revTPSS run on hexagonal close-packed Os finished: isotropic shear modulus = 290 GPa, isotropic Young's modulus = 714 GPa, isotropic Poisson's ratio = 0.231, elastic constant C11 = 813 GPa, elastic constant C12 = 248 GPa, elastic constant C13 = 237 GPa [lab value: shear modulus 275.2 GPa (single crystal, Hill average of measured single-crystal constants), Young's modulus 620 GPa (hexagonal, 298 K), Poisson's ratio 0.25 (hcp), C11 749.5 GPa (single crystal, 300 K), C12 229.9 GPa (single crystal, 300 K), C13 217.8 GPa (single crystal, 300 K)]
BLYP run on wolframite InTaO₄ finished: isotropic shear modulus = 65.6 GPa, isotropic Young's modulus = 173 GPa, isotropic Poisson's ratio = 0.317, elastic constant C11 = 229 GPa, elastic constant C12 = 123 GPa, elastic constant C13 = 126 GPa
rev-vdW-DF2 run on B2 YMg finished: isotropic shear modulus = 21.1 GPa, isotropic Young's modulus = 54.1 GPa, isotropic Poisson's ratio = 0.282, elastic constant C11 = 52.2 GPa, elastic constant C12 = 35.9 GPa, elastic constant C13 = 35.9 GPa [lab value: shear modulus 26.8 GPa (Voigt average from measured stiffnesses), C11 53.3 GPa, C12 36.4 GPa]
PBE0 run on Ti₂GeC MAX phase (No. 194) finished: isotropic shear modulus = 121 GPa, isotropic Young's modulus = 295 GPa, isotropic Poisson's ratio = 0.220, elastic constant C11 = 319 GPa, elastic constant C12 = 90.2 GPa, elastic constant C13 = 108 GPa
vdW-DF2 run on Ni3Si (Pm-3m) finished: isotropic shear modulus = 76.1 GPa, isotropic Young's modulus = 198 GPa, isotropic Poisson's ratio = 0.303, elastic constant C11 = 242 GPa, elastic constant C12 = 131 GPa, elastic constant C13 = 131 GPa [lab value: Young's modulus 139.3 GPa]
DFT-LDA run on hexagonal CsMnBr₃ (No. 194) finished: isotropic shear modulus = 10.4 GPa, isotropic Young's modulus = 26.9 GPa, isotropic Poisson's ratio = 0.296, elastic constant C11 = 39.4 GPa, elastic constant C12 = 14.8 GPa, elastic constant C13 = 10.3 GPa
BEEF-vdW run on hexagonal close-packed Re finished: isotropic shear modulus = 174 GPa, isotropic Young's modulus = 449 GPa, isotropic Poisson's ratio = 0.290, elastic constant C11 = 606 GPa, elastic constant C12 = 260 GPa, elastic constant C13 = 205 GPa [lab value: shear modulus 179 GPa (polycrystal, 293 K), Young's modulus 470 GPa (hcp), Poisson's ratio 0.26 (polycrystal, 298 K), C11 612.5 GPa (single crystal, 298 K), C12 273 GPa (hexagonal, single crystal, 298 K), C13 207.8 GPa (hexagonal, single crystal, 298 K)]
r²SCAN0 run on wurtzite InN (No. 186) finished: isotropic shear modulus = 63.4 GPa, isotropic Young's modulus = 167 GPa, isotropic Poisson's ratio = 0.320, elastic constant C11 = 249 GPa, elastic constant C12 = 122 GPa, elastic constant C13 = 102 GPa [lab value: C12 104 GPa (298 K); InN (P63mc): C11 225 GPa (film, grazing-incidence inelastic x-ray scattering), C13 108 GPa (film, grazing-incidence inelastic x-ray scattering)]
B3LYP run on triclinic CuWO₄ finished: isotropic shear modulus = 46.1 GPa, isotropic Young's modulus = 116 GPa, isotropic Poisson's ratio = 0.262, elastic constant C11 = 158 GPa, elastic constant C12 = 89.1 GPa, elastic constant C13 = 86.6 GPa
RPBE run on xenotime TbPO₄ finished: isotropic shear modulus = 54.1 GPa, isotropic Young's modulus = 141 GPa, isotropic Poisson's ratio = 0.299, elastic constant C11 = 203 GPa, elastic constant C12 = 22.7 GPa, elastic constant C13 = 83.6 GPa
MS2 run on CsCl-type TmCd (No. 221) finished: isotropic shear modulus = 31.3 GPa, isotropic Young's modulus = 81.6 GPa, isotropic Poisson's ratio = 0.302, elastic constant C11 = 88.3 GPa, elastic constant C12 = 59.0 GPa, elastic constant C13 = 59.0 GPa
HSE06+D3 run on YAB (YAl₃(BO₃)₄) (No. 155) finished: isotropic shear modulus = 92.7 GPa, isotropic Young's modulus = 243 GPa, isotropic Poisson's ratio = 0.310, elastic constant C11 = 432 GPa, elastic constant C12 = 223 GPa, elastic constant C13 = 104 GPa [lab value: C11 404.7 GPa (295 K, ultrasonic pulse-echo), C12 211.4 GPa (295 K, ultrasonic pulse-echo), C13 97.5 GPa (295 K, ultrasonic pulse-echo)]
DFT-LDA run on cubic GdPdBi (No. 216) finished: isotropic shear modulus = 42.8 GPa, isotropic Young's modulus = 111 GPa, isotropic Poisson's ratio = 0.303, elastic constant C11 = 153 GPa, elastic constant C12 = 65.0 GPa, elastic constant C13 = 65.0 GPa [lab value: Young's modulus 102 GPa (half-Heusler, polycrystal, PEM)]
PBE+D3 run on cubic InAs (No. 216) finished: isotropic shear modulus = 25.5 GPa, isotropic Young's modulus = 66.2 GPa, isotropic Poisson's ratio = 0.295, elastic constant C11 = 75.5 GPa, elastic constant C12 = 43.0 GPa, elastic constant C13 = 43.0 GPa [lab value: shear modulus 28 GPa, Young's modulus 76 GPa (polycrystal), Poisson's ratio 0.3, C11 83.3 GPa (cubic, 298 K), C12 45.26 GPa]
vdW-DF2 run on L12 LiAl₃ finished: isotropic shear modulus = 35.0 GPa, isotropic Young's modulus = 85.8 GPa, isotropic Poisson's ratio = 0.226, elastic constant C11 = 116 GPa, elastic constant C12 = 20.2 GPa, elastic constant C13 = 20.2 GPa
DFT-LDA run on EuIrGe3 (I4mm) finished: isotropic shear modulus = 47.6 GPa, isotropic Young's modulus = 125 GPa, isotropic Poisson's ratio = 0.314, elastic constant C11 = 186 GPa, elastic constant C12 = 58.2 GPa, elastic constant C13 = 84.7 GPa